First-principles data

cubic Al1 Au1 Zn1 (space group F-43m), on the lattice of PtZnAl
functional: MACE-MPA-0 (machine-learned potential)
remark: without LO-TO splitting
highest Γ-point phonon frequency: 251 1/cm

CuZnO2 (space group P3m1)
functional: SevenNet-l3i5 (machine-learned potential)
remark: without LO-TO splitting
highest Γ-point phonon frequency: 475 1/cm

stannous oxide (SnO), freestanding sheet
functional: GGA-PBEsol
remark: without LO-TO splitting
highest Γ-point phonon frequency: 523 1/cm

rhombohedral Al1 O6 Sc3 (space group R3)
functional: SevenNet-0 (machine-learned potential)
remark: without LO-TO splitting
highest Γ-point phonon frequency: 643 1/cm

Al3Ga2P4As (space group R3m)
functional: GFN1-xTB (tight binding)
remark: without LO-TO splitting
highest Γ-point phonon frequency: 400 1/cm

orthorhombic Si1 Sn1 (space group Imm2)
functional: SevenNet-0 (machine-learned potential)
remark: without LO-TO splitting
highest Γ-point phonon frequency: 429 1/cm

Ag2TaNbO6 (space group R-3)
functional: MACE-MPA-0+D3(BJ) (machine-learned potential)
remark: without LO-TO splitting
highest Γ-point phonon frequency: 886 1/cm

tetragonal Te5 Tl2 (space group I4/m)
functional: GGA-PBEsol
remark: without LO-TO splitting
highest Γ-point phonon frequency: 152 1/cm

trigonal As1 In3 P2 (space group P3m1), +1.5% biaxial strain in the (0001) plane, other dimensions held
functional: GFN1-xTB (tight binding)
remark: without LO-TO splitting
highest Γ-point phonon frequency: 324 1/cm

tetragonal copper(II) oxide (CuO) (space group P4_2/mmc), on the lattice of AgO
functional: MACE-MPA-0 (machine-learned potential)
remark: without LO-TO splitting
highest Γ-point phonon frequency: 312 1/cm
experiment: unstrained CuO (monoclinic tenorite, C2/c): highest zone-centre phonon = 633.5 cm⁻¹ (powder, in situ Raman)

rhombohedral Ag4 Ga1 La2 Sn1 (space group R-3m)
functional: PET-MAD-S 1.6 (machine-learned potential)
remark: without LO-TO splitting
highest Γ-point phonon frequency: 137 1/cm

cubic Cu1 In2 O4 (space group Fd-3m)
functional: MACE-MPA-0 (machine-learned potential)
remark: without LO-TO splitting
highest Γ-point phonon frequency: 476 1/cm

hexagonal Co1 Cu1 (space group P-6m2)
functional: MEAM (force field)
remark: without LO-TO splitting
highest Γ-point phonon frequency: 230 1/cm

hexagonal As1 Au1 Sr1 (space group P6_3/mmc), -1.5% biaxial strain in the (10-10) plane
functional: PET-OMat-S (machine-learned potential)
remark: without LO-TO splitting
highest Γ-point phonon frequency: 156 1/cm

hexagonal Mo1 S1 Se1 (space group P-6m2)
functional: r2SCAN+rVV10
remark: without LO-TO splitting
highest Γ-point phonon frequency: 460 1/cm
experiment: Mo1 S1 Se1 (Janus 2H-type monolayer, P3m1): highest zone-centre phonon = 444 cm⁻¹ (monolayer, 10 K, Raman)

rhombohedral Al1 In1 O3 (space group R-3)
functional: GGA-PBEsol
remark: without LO-TO splitting
highest Γ-point phonon frequency: 668 1/cm

gallium(III) nitride (GaN), freestanding sheet
functional: DFT-LDA
remark: without LO-TO splitting
highest Γ-point phonon frequency: 749 1/cm

wurtzite zinc(II) sulfide (space group P6_3mc)
functional: GGA-PBEsol
remark: without LO-TO splitting
highest Γ-point phonon frequency: 336 1/cm
experiment: ZnS (F-43m): highest zone-centre phonon = 278 cm⁻¹ (at 16 K, by Raman scattering)

trigonal Al2 La1 O6 Sc1 (space group P-3m1)
functional: SevenNet-0 (machine-learned potential)
remark: without LO-TO splitting
highest Γ-point phonon frequency: 829 1/cm

tetragonal Ga2 P1 Sb1 (space group P-4m2), +1.5% biaxial strain in the (001) plane
functional: DFT-LDA
remark: without LO-TO splitting
highest Γ-point phonon frequency: 329 1/cm

Zr3Ti4N7 (space group C2/m)
functional: GGA-PBEsol
remark: without LO-TO splitting
highest Γ-point phonon frequency: 632 1/cm

trigonal Co1 Pd3 Se2 Te2 (space group P3m1)
functional: MACE-MPA-0 (machine-learned potential)
remark: without LO-TO splitting
highest Γ-point phonon frequency: 173 1/cm

monoclinic Ag2 Al1 Ga1 O4 (space group Pc)
functional: SevenNet-0 (machine-learned potential)
remark: without LO-TO splitting
highest Γ-point phonon frequency: 783 1/cm

orthorhombic Ta1 W1 (space group Cmmm), +1.5% uniaxial strain along [100]
functional: EAM (force field)
remark: without LO-TO splitting
highest Γ-point phonon frequency: 197 1/cm

Fe2PdNiB4 (space group Pm)
functional: MACE-MPA-0 (machine-learned potential)
remark: without LO-TO splitting
highest Γ-point phonon frequency: 679 1/cm

cubic Fe4 Lu1 Tb1 (space group F-43m)
functional: PET-OMat-S (machine-learned potential)
remark: without LO-TO splitting
highest Γ-point phonon frequency: 248 1/cm

cubic tripotassium antimonide, at 1 GPa
functional: DFT-LDA
remark: without LO-TO splitting
highest Γ-point phonon frequency: 130 1/cm

rocksalt hafnium mononitride (space group Fm-3m)
functional: GGA-PBEsol
remark: without LO-TO splitting
highest Γ-point phonon frequency: 509 1/cm

zinc-blende InP (space group F-43m), +1% biaxial strain in the (001) plane, other dimensions held
functional: PBEsol+D3(BJ)
remark: without LO-TO splitting
highest Γ-point phonon frequency: 303 1/cm
experiment: unstrained InP (zinc blende (B3), F-43m): highest zone-centre phonon = 306.9 cm⁻¹ (confocal micro-Raman)

WMoSe4 (space group Pmma), +1% biaxial strain in the (001) plane
functional: PBE+D3(BJ)
remark: without LO-TO splitting
highest Γ-point phonon frequency: 337 1/cm

orthorhombic As1 B1 In1 P1 (space group Pmm2)
functional: PET-OMat-S (machine-learned potential)
remark: without LO-TO splitting
highest Γ-point phonon frequency: 580 1/cm

monoclinic Au1 B3 Sb3 (space group Pm)
functional: PET-MAD-S 1.6 (machine-learned potential)
remark: without LO-TO splitting
highest Γ-point phonon frequency: 1000 1/cm